| Crystal | Symmetry | experimental value | Method | Lattice constant a [Å] | Lattice constant c [Å] |
|---|---|---|---|---|---|
| Ta₂AlC MAX phase | P6₃/mmc | a = 3.07, c = 13.8 Å (MAX phase) | BLYP | 3.136 | 13.992 |
| SrIn₂As₂ | P6₃/mmc | a = 4.222, c = 18.11 Å (hexagonal EuIn2P2 type, single crystal, 200 K, single-crystal X-ray diffraction) | PBE | 4.301 | 18.320 |